Computed values

When a (010) slab of SnHfO₄ (Cmmm) (thickness t = 6.8 Å) is calculated with DFT (PBE), the ionization potential is 7.6 eV.
We ran PBE+D3(BJ) on a (001) slab of rock salt calcium oxide (Fm3̄m) (thickness t = 9.6 Å) and found that its ionization potential is 3.6 eV.
When the (0001) surface of alpha-Ga2O3 (R-3c) (9.1 Å film) is calculated with DFT-LDA (remark: doubtful: it includes the strain energy of another functional's geometry), the surface energy γ is 1.4 J/m^2.
We ran DFT (r2SCAN) on the point defect B_N (next to 6 Ti) in ZrTiCN (R3m) (25% B-doped) and found that its density of states N(E) averaged over approximately EF ± 0.4 eV is 0.271 states/eV per atom.
We ran GFN1-xTB (tight binding) on the point defect v_W⁰ (next to 5 S and 1 Se) in a sheet of MoW₂S₅Se (simulation box of 27 atoms) and found that its calculated widest band gap in the vicinity of the Fermi level is 0.709 eV and its calculated electronic gap between occupied and empty levels is 0.298 eV.
When a (001) slab of Na₃AsS₄ (sodium thioarsenate) (P4̄2₁c) (thickness t = 10.8 Å) is calculated with HSE06@PBE, the calculated band gap is 2.9 eV.
We ran DFT-LDA on a (110) slab of beta-cobalt aluminide (thickness t = 10.0 Å) and found that its density of states N(E) averaged over approximately EF ± 0.2 eV is 0.590 states/eV per atom.
We ran DFT-LDA on ordered SrHf₀.₅Zr₀.₅O₃ (I4/m) and found that its calculated band gap is 3.8 eV.
We ran DFT (PBEsol) on SnRbCsCl₆ (F4̄3m) and found that its modulus of rigidity (Hill average) is 6.61 GPa, its Young's modulus (Voigt–Reuss–Hill average) is 16.75 GPa, its highest Gamma-point phonon wavenumber of the calculated cell is 295.1 cm-1, its mixing energy relative to Cs₂SnCl₆ and Rb₂SnCl₆ in the Fm3̄m structure is 1.546 meV per atom, its VRH Poisson's ratio is 0.267 and its longitudinal wave velocity of the polycrystalline aggregate is 2.467 km/s.
We ran DFT (PBEsol) on the point defect Te_Br in Sn₂RbAsBr₂ (P6̄m2) (site fraction 1/8) (remark: doubtful: the moment doesn't fit the electron count, so bands are partly filled on this k-mesh) and found that its net magnetic moment of the simulation cell (spin only) is 0.704 μ_B and its maximum spin magnetic moment on a single atom is 0.053 μ_B.
We ran PBE+D3(BJ) on hexagonal cadmium telluride and found that its calculated minimum vertical band gap is 0.780 eV. In experiments on CdTe (P63mc), the band gap is 1.47 eV (film, UV-Vis absorption).
When a (110) film of InSb (about 9 Å thick, with P for the outermost Sb) is calculated with PBEsol+D3(BJ), the electron affinity χ is 4.2 eV.
When a two-dimensional crystal of ordered InSe₀.₅S₀.₅ (R3m) (thickness of 3 layers) is calculated with HSE06@PBE, the calculated band gap is 1.5 eV.
When a (0001) slab of geikielite (magnesium titanate) (thickness t = 4.6 Å) is calculated with DFT (r2SCAN), the calculated band gap is 3.9 eV. As measured, bulk MgTiO3 (geikielite, R-3) has a band gap of 3.7 eV.
We ran DFT (PBE) on Ru₂CSi (P2₁) and found that its density of states N(E) averaged over approximately EF ± 0.2 eV is 0.337 states/eV per atom.
When the point defect Liᵢ⁰ in GeSi₂ (P3m1) (Ge-rich limit, 24-atom supercell) is calculated with MACE-MPA-0 (machine-learned potential), the formation energy E_f is 0.2 eV.
We ran r²SCAN+rVV10 on N substituting for O in rutile GeO2 (P42/mnm) (1 in 16) (remark: doubtful) and found that its calculated widest band gap in the vicinity of the Fermi level is 1.581 eV. Measurements on undoped GeO2 (rutile, P42/mnm) find a band gap of 4.68 eV.
We ran PBE+D3(BJ) on Td-tungsten ditelluride and found that its density of states N(E) averaged over approximately EF ± 0.4 eV is 0.292 states/eV per atom.
We ran DFT (PBEsol) on a (100) slab of HfCo₂Si₂ (I4/mmm) (thickness t = 5.5 Å) and found that its surface energy γ is 2.9 J/m^2.
We ran DFT (PBE) on a (100) slab of Au₃Na₂ (Immm) (thickness t = 4.8 Å) and found that its surface energy γ is 0.6 J/m^2.
When a sheet of AlNbTe4 is calculated with DFT (PBEsol), the calculated band gap is 0.0 eV.
We ran DFT (PBEsol) on Al₂Ga₄P₃N₃ (C222) (remark: doubtful) and found that its static dielectric constant ε0 is 13.
When a (100) slab of ZrGeO₄ (zirconium germanate) (I4̄m2) (thickness t = 5.8 Å) is calculated with DFT (PBEsol), the electron affinity χ is 3.9 eV.
When a two-dimensional crystal of CrSiTe₃ (chromium silicon telluride) (R3̄) (thickness of 2 layers) is calculated with r²SCAN+rVV10, the ionization potential is 5.3 eV.
When ordered In₀.₄Al₀.₆As (I4̄m2) is calculated with DFT (PBE), the calculated band gap is 0.9 eV.
We ran DFT (r2SCAN) on a (010) slab of Al₃AsSb₂ (Imm2) (thickness t = 12.7 Å) and found that its calculated band gap is 1.0 eV.
We ran rev-vdW-DF2 on a neutral O vacancy (3-fold site) in NaLiNb2O6 (R3) (40-atom cell, from the pure elements) (remark: doubtful: it includes the strain energy of another functional's geometry) and found that its formation energy E_f is 6.0 eV.
We ran revPBE+D3(BJ) on the point defect Te_Bi⁰ in a sheet of BiSbTe₃ (simulation box of 20 atoms) and found that its calculated widest band gap in the vicinity of the Fermi level is 0.307 eV and its calculated electronic gap between occupied and empty levels is 0.000 eV.
We ran PET-OMAD-S (machine-learned potential) on Al₄Mg (C2/m) and found that its modulus of rigidity (Hill average) is 32.43 GPa and its Young's modulus (Voigt–Reuss–Hill average) is 84.47 GPa.
When the point defect W_Mo in β-molybdenum digermanide (I4/mmm) (+1% biaxial strain in the (001) plane, 1/9 doping) is calculated with DFT (PBE) (remark: doubtful: it includes the strain energy of another functional's geometry), the energy of substitution is 0.7 eV.
When a (010) slab of ordered In₀.₅Ga₀.₅As₀.₅Sb₀.₅ (Pmm2) (thickness t = 15.4 Å) is calculated with DFT (PBE), the ionization potential is 4.4 eV.
When IrCo₃C (Pm3̄m) is calculated with DFT-LDA, the calculated band gap is 0.0 eV.